AlAu$_{3}$O$_{6}$ in No. 12, -1% uniaxial strain along [010]; DFT-r2SCAN; energy relative to the unstrained cell: 0.998 meV/atom; uniaxial stress, positive in tension: -2.395 GPa
CdGeSe in No. 156; rev-vdW-DF2 (remark: without LO-TO splitting); top optical phonon: 158 cm⁻¹
Au$_{2}$Pt$_{7}$ in No. 162; DFT-PBEsol; density of states within about 0.2 eV of the Fermi level: 1.319 states/eV per atom; shear modulus (Hill average): 59.99 GPa; Young's modulus (Hill average): 167.1 GPa; elastic constant C11: 372.6 GPa; elastic constant C12: 210.5 GPa; elastic constant C13: 203.6 GPa
PdPt$_{4}$Ni$_{3}$ in No. 139, +1% biaxial strain in the (110) plane; DFT-r2SCAN; net moment: 0.59 μB per atom
SrAgAl$_{3}$Ga$_{3}$ in No. 99; PET-OMAD-S (machine-learned potential); volume: 20.0 Å³ per atom
HfTaGe in No. 139; WC; density of states within about 0.2 eV of the Fermi level: 0.439 states/eV per atom
T′-lanthanum cuprate in No. 139, +2.4% shear strain between [100] and [001]; DFT-r2SCAN; calculated band gap: 0.00 eV
La$_{2}$CAt$_{2}$ in No. 164; rSCAN; calculated band gap: 0.52 eV
NiO in I4/mmm, spins parallel; r²SCAN+rVV10 (remark: doubtful); volume: 9.1 Å³ per atom [measured: NiO (Fm-3m): volume 9.11 Å³/atom (diffraction)]
C10H8N6 in P21/c, +1.12% shear strain between [100] and [010]; r²SCAN+D4 (remark: doubtful); hole mass (harmonic mean over directions): 3.332 m_e
Sc$_{2}$HfNiCu$_{2}$Al$_{3}$ in No. 38; DFT-PBEsol; energy of formation: -0.52 eV per atom
hexagonal tantalum disilicide, +2% uniaxial strain along [11-20]; AM05; density of states within about 0.2 eV of the Fermi level: 0.356 states/eV per atom; energy relative to the unstrained cell: 6.364 meV/atom; uniaxial stress, positive in tension: 7.066 GPa